Task: estimate the rSCAN result for ScGaWO₆ (P3̄1c).
Answer: calculated smallest valence-to-conduction band gap at the same k-point 3.103 eV

Q: What does DFT (PBEsol) give for Cs2H2Te (C2/c) (+2% biaxial strain in the (010) plane)?
A: The calculated smallest valence-to-conduction band gap at the same k-point is 2.888 eV.

Task: estimate the evGW0@r2SCAN result for MgBeZn₄S₆ (Cm) (under uniaxial strain of -1% in the [100] direction).
Answer: calculated smallest valence-to-conduction band gap at the same k-point 4.422 eV

Experiment gives C8H6Cl2N2 (Pca21) an optical gap of 3.8 eV (single crystal, along b, 294 K, polarized transmittance).
Q: What does DD-r2SCANH give for C8H6Cl2N2 (Pca21)?
A: The calculated smallest valence-to-conduction band gap at the same k-point is 5.535 eV.

Task: estimate the GW (G₀W₀@r2SCAN) result for ordered Ga₀.₇₅Al₀.₂₅Se₀.₆₂₅S₀.₃₇₅ (P3m1) (under an applied pressure of 3 GPa).
Answer: calculated smallest valence-to-conduction band gap at the same k-point 2.757 eV

Q: What does DFT (PBEsol) give for Li2HgGeS3Se (Cm)?
A: The calculated smallest valence-to-conduction band gap at the same k-point is 1.437 eV.

Task: estimate the HSE06 hybrid DFT result for Ca2AlBiO6 (R3).
Answer: calculated smallest valence-to-conduction band gap at the same k-point 3.087 eV and median of the energy distribution of optical transitions 8.836 eV

Q: What does DFT (PBEsol) give for Cs₂PtBi₂ (Cmcm)?
A: The calculated smallest valence-to-conduction band gap at the same k-point is 0.374 eV.